First-principles data

LiPbI3 (space group P21/m)
functional: r2SCAN+rVV10
ΔH_f: -0.97 eV/atom

UFeGa5 (space group #123)
functional: r2SCAN meta-GGA
bulk elastic modulus: 94 GPa

CaLa2SnO6 (space group #148)
functional: r2SCAN meta-GGA
density ρ: 6.11 g/cm3
E_compound − E_competing phases: 32 meV per atom
cohesive energy (E_coh): 6.11 eV/atom

Ge3As2P (space group #12), (20-1) slab
functional: r2SCAN meta-GGA
ionization potential: 5.31 eV

ScAuSi (space group P-6m2)
functional: r2SCAN meta-GGA
mean atomic volume: 17.7 Å3/atom
experiment: volume 17.42 Å³/atom (diffraction)

Y6Al2SiS14 (space group #143)
functional: r2SCAN meta-GGA
density ρ: 3.66 g/cm3
E_compound − E_competing phases: 5 meV per atom
cohesive energy (E_coh): 5.34 eV/atom
experiment: Al0.50Y3(Si0.50Al0.50)S7 (alloy, hexagonal, P63): density 3.712 g/cm³ (single crystal, calculated from X-ray cell)

GaVF6 (space group #148)
functional: HSE06 hybrid DFT
theoretical bandgap energy: 3.73 eV

KCuTe2 (space group #129)
functional: r2SCAN+rVV10
shear modulus G: 14 GPa
Young's modulus: 36 GPa